Computed values

orthorhombic Mn2Au3Si (space group Cmcm, #63)
functional: DFT (r2SCAN)
largest atomic magnetic moment: 4.25 Bohr magnetons
magnetic polarization J: 0.00 T
absolute value of the spin polarization at E_F: 0.00 %
E(lowest non-FM order) − E(FM): -92 meV per magnetic atom

CrSCl (space group I41/a)
functional: r²SCAN+rVV10 fit to orders
magnon bandwidth from energy mapping: 57 meV
θ_CW (fit to energies of magnetic configurations): 219 K
T_C^MFA (total-energy mapping): 219 K
spin-wave stiffness D from energy mapping: 39 meV Å²

triclinic ZrMo2O5 (space group P1, #1)
functional: DFT (r2SCAN)
ρ: 5.99 g cm⁻³
energy above the convex hull of competing phases: 166 meV/atom
cohesive energy: 6.32 eV atom⁻¹

hexagonal tantalum carbide (TaC) (space group P6_3/mmc, #194), no spin
functional: DFT (r2SCAN)
ρ: 14.44 g cm⁻³
cohesive energy: 8.45 eV atom⁻¹
total density of states (TDOS) at E_F: 0.332 per eV per atom
lab value: TaC (Fm-3m): cohesive energy 391 kcal/mol; TaC (cubic, Fm-3m): density 14.5 g/cm³ (293 K)

trigonal Sc2Pd3PtGa2 (space group P3m1, #156)
functional: DFT (r2SCAN)
V/N: 17 Å³/atom

orthorhombic iodine (space group Cmce, #64)
functional: hybrid DFT (HSE06)
calculated energy band gap: 1.7 eV
lab value: band gap 1.3 eV

CsInO2 (space group I-42d)
functional: AFQMC on cohesion (with the RPA's size correction)
cohesive energy from auxiliary-field quantum Monte Carlo: 3.92 eV atom⁻¹
relative correlation contribution to the cohesive energy: 47 %

monoclinic B5AsN4 (space group P2_1/c, #14)
functional: r²SCAN+rVV10
magnetization M: 0.0 μ_B/atom